DFT results

Within HSE06+BSE, Ba2MgS2Br2 (No. 139) is found to have a binding energy of the lowest direct exciton of 0.537 eV and a refractive index at 589 nm with excitons of 2.214.

Within MS1, TaNbSi (No. 69) is found to have a formation energy of -0.49 eV per atom.

Cu2Al2SeS3 (No. 5) was studied in HISS, where its theoretical smallest direct gap equals 3.483 eV, its hole mass (harmonic mean over directions) equals 0.682 m_e, its shear modulus (Hill average) equals 36.53 GPa, its Young's modulus (Hill average) equals 95.16 GPa, its Poisson's ratio (Hill average) equals 0.302 and its longitudinal speed of sound in a polycrystal equals 5.799 km/s.

AgAlS2 (silver thioaluminate) (No. 156) was studied in WC, where its volume equals 18.1 Å³ per atom. When it is measured, the volume is 18.14 Å³/atom (diffraction).

Within SevenNet-l3i5 (machine-learned potential), V3B4 (No. 71) (remark: without LO-TO splitting) is found to have a highest zone-center phonon frequency of 901 cm⁻¹.

Within PET-OMat-S (machine-learned potential), Y3Pd2Cu (No. 123) is found to have a shear modulus (Hill average) of 27.63 GPa, a Young's modulus (Hill average) of 74.24 GPa, an elastic constant C11 of 112.3 GPa, an elastic constant C12 of 63.88 GPa, an elastic constant C13 of 62.95 GPa and an elastic constant C33 of 107.5 GPa.

Zr2TaNb5O12 (No. 1) was studied in PBEsol, where its formation energy equals -2.71 eV per atom.

Ca2Pt3Si (R-3m) was studied in MACE-MPA-0 (machine-learned potential), where its elastic constant C44 equals 37.12 GPa, its Poisson's ratio (Hill average) equals 0.305, its longitudinal speed of sound in a polycrystal equals 4.285 km/s, its transverse speed of sound in a polycrystal equals 2.269 km/s and its elastic Debye temperature equals 287.0 K.

LiAgAl2Te4 (No. 121) was studied in r2SCAN, where its formation energy equals -0.63 eV per atom.

Within PET-OMAD-S (machine-learned potential), Li2ZnCdIn2Se6 (No. 1) is found to have a volume of 25.5 Å³ per atom.

RhAl6Ge2 (P-62m) was studied in PBEsol (remark: without LO-TO splitting), where its highest zone-center phonon frequency equals 333 cm⁻¹.

Ge4C (No. 160) was studied in MACE-MPA-0 (machine-learned potential), where its volume equals 18.3 Å³ per atom.

Pd3TeSe5 (No. 146) was studied in r2SCAN, where its lowest optical phonon at the zone centre (negative if imaginary) equals 95.20 cm⁻¹.

Within WC, K2NaAuF6 (No. 225) (remark: doubtful: a missing or small moment may come from starting with too little spin, or none) is found to have a density of states within about 0.2 eV of the Fermi level of 0.895 states/eV per atom.

Within HISS, AgYScAl (No. 216) is found to have a lowest optical phonon at the zone centre (negative if imaginary) of 89.74 cm⁻¹.

Within r2SCAN, AuCuInGaTe4 (I-4) is found to have a density of 6.577 g/cm³, a mean distance to the nearest neighbour of 2.637 Å, a lattice constant a of 6.248 Å, a lattice constant c of 12.36 Å and a mean distance from the Au site to its 4 nearest neighbours of 2.741 Å.